DFT results

[B3LYP] EuMnO3 (space group Pnma): c33 = 238 GPa, c44 = 94.0 GPa, c66 = 80.3 GPa
[optB86b-vdW] copper: c33 = 188 GPa, c44 = 83.1 GPa, c66 = 83.1 GPa; vs experimental value: C44 75 GPa (single crystal, 300 K), C66 75.2 GPa (single crystal)
[r2SCAN meta-GGA] tetragonal AGS: c33 = 78.6 GPa, c44 = 23.7 GPa; vs experimental value: C33 75.8 GPa (tetragonal, single crystal, 298 K), C44 24.9 GPa (average of published measurements)
[vdW-DF2] K2Ca(CO3)2 (space group R-3m): c33 = 53.5 GPa, c44 = 13.7 GPa, c66 = 41.3 GPa